Calculated properties

formula	symmetry	case	method	remark	result	experimental value
scandium gallium nitride (ScGaN2)	R-3m	-	PBE0	-	calculated smallest direct gap 4.652 eV	-
Tl2SbBi	P4/mmm	-	LAK	-	density of states within about 0.2 eV of the Fermi level 0.385 states/eV per atom	-
GeSiN2O	P2_1	-	GW (G0W0 from PBEsol)	-	calculated band gap 5.7 eV	-
tungsten molybdenum sulfide (WMo3S12)	Pm	-	rVV10	-	density 3.571 g/cm³; mean distance to the nearest neighbour 2.213 Å; lattice constant a 6.041 Å; lattice constant b 4.472 Å; lattice constant c 14.74 Å; β of the conventional cell 90.11 °	-
indium gallium nitride (InGaN2)	P3m1	ε_[11-20] = -2%, uniaxial	DFT (PBEsol)	-	volume 13 Å³/atom	-
PbIn	R-3m	on the lattice of HgIn	DFT (PBE)	-	calculated band gap 0.0 eV	unstrained PbIn (phase not stated): band gap 0 eV (a metal, no gap)
SiO2	Imma	-	revPBE+D3(BJ)	doubtful	hole mass (harmonic mean over directions) 1.941 m_e	-
hexagonal Ni2In	P6_3/mmc	-	r2SCAN meta-GGA	-	density 9.412 g/cm³; mean distance to the nearest neighbour 2.508 Å; lattice constant a 4.269 Å; lattice constant c 5.191 Å; mean distance from the In site to its 11 nearest neighbours 2.664 Å	a = 4.265, c = 5.163 Å (diffraction)
VW3S7Se	P3m1	lattice parameters set to NbW3S7Se values	rev-vdW-DF2	-	net magnetic moment 0.1 μB/atom	-
Y2NAs	P3m1	-	PET-OMat-S (machine-learned potential)	-	elastic constant C11 75.02 GPa; elastic constant C12 53.54 GPa; elastic constant C13 60.78 GPa; elastic constant C33 128.2 GPa; elastic constant C44 -11.81 GPa	-
yttrium cobalt germanide (YCo6Ge6)	P6/mmm	-	DFT (PBEsol)	-	density of states within about 0.4 eV of the Fermi level 0.720 states/eV per atom	-
S	P3_121	-	DFT (PBE)	-	lowest optical phonon at the zone centre (negative if imaginary) 57.18 cm⁻¹	-
W2SSe3	P3m1	-	GFN1-xTB (tight binding)	-	calculated band gap 1.4 eV	-
PtNiGeSi	P21/m	-	DFT (PBEsol)	-	density 10.45 g/cm³; mean distance to the nearest neighbour 2.361 Å; lattice constant a 5.308 Å; lattice constant b 3.543 Å; lattice constant c 5.992 Å; β of the conventional cell 90.12 °	-
Eu6AgIn intermetallic	P-6m2	-	PET-OMat-S (machine-learned potential)	-	shear modulus (Hill average) 5.18 GPa; Young's modulus (Hill average) 14.26 GPa; elastic constant C11 25.05 GPa; elastic constant C12 16.90 GPa; elastic constant C13 13.82 GPa; elastic constant C33 35.60 GPa	-
hafnium zirconium titanium nitride (HfZrTi4N6)	C2	shear strain of +1.12% between the [001] and [010] directions	DFT (PBEsol)	-	density of states within about 0.4 eV of the Fermi level 0.407 states/eV per atom; energy relative to the unstrained cell 0.663 meV/atom; shear stress 1.950 GPa	-